Computed values

Compound; Space group; System; Method; Remark; Maximum zone-center phonon frequency (no LO-TO splitting) [cm⁻¹]; measured
LaBeSbO; P4/nmm, tetragonal; -; MACE-MPA-0 (machine-learned potential); without LO-TO splitting; 470; -
gallium zinc aluminum oxide GaZnAlO4; R3m, rhombohedral; on the lattice of ScZnAlO4; PET-MAD-S 1.6 (machine-learned potential); without LO-TO splitting; 622; -
MnRuPtGa; F-43m; -; PET-OMat-S (machine-learned potential); without LO-TO splitting; 222; -
Hg4TeSeS2; Cm; -; Stillinger-Weber (force field); without LO-TO splitting; 334; -
plumbous chloride; -; free-standing 2D crystal; PET-OMAD-S (machine-learned potential); without LO-TO splitting; 177; -
anatase-type tin(IV) oxide; I4_1/amd, tetragonal; -3% uniaxial strain along [110]; DFT-PBEsol; without LO-TO splitting; 744; unstrained SnO2 (rutile, P42/mnm): highest zone-centre phonon = 777 cm⁻¹ (single crystal, B2g mode)
elpasolite caesium lithium yttrium chloride; Fm-3m, cubic; at 6 GPa; DFT-r2SCAN; without LO-TO splitting; 339; -
cinnabar-type HgSe; P3221; on the lattice of HgS; PBE+D3(BJ); without LO-TO splitting; 206; unstrained HgSe (F-43m): highest zone-centre phonon = 133 cm⁻¹ (90 K, Raman scattering)
GeSi3; Fmm2, orthorhombic; -1.5% uniaxial strain along [001], other dimensions held; GFN1-xTB (tight binding); without LO-TO splitting; 458; Si0.75Ge0.25 (diamond-type random alloy, Fd-3m): highest zone-centre phonon = 502 cm⁻¹ (film, 300 K, Raman scattering)
3C-gallium monophosphide; -; +1.5% shear strain between [110] and [001]; PBEsol+D3(BJ); without LO-TO splitting; 378; unstrained GaP (F-43m): highest zone-centre phonon = 364.2 cm⁻¹ (far-infrared ellipsometry)
B2NP; P3m1; +3% uniaxial strain along [0001]; DFT-PBEsol; without LO-TO splitting; 892; -
GaBP2; R3m, rhombohedral; +0.5% uniaxial strain along [0001]; DFT-PBEsol; without LO-TO splitting; 716; -
Rb6PbO5; I4mm; -; MACE-MPA-0 (machine-learned potential); without LO-TO splitting; 494; -
tin germanide SnGe; P6_3mc, hexagonal; -1.2% biaxial strain in the (11-20) plane; DFT (LDA); without LO-TO splitting; 247; -
Mg2SnSiN4; I-4, tetragonal; -0.8% uniaxial strain along [001]; DFT-PBE; without LO-TO splitting; 751; -
Zr2FeCu3 intermetallic; R-3m, rhombohedral; -; EAM (force field); without LO-TO splitting; 361; -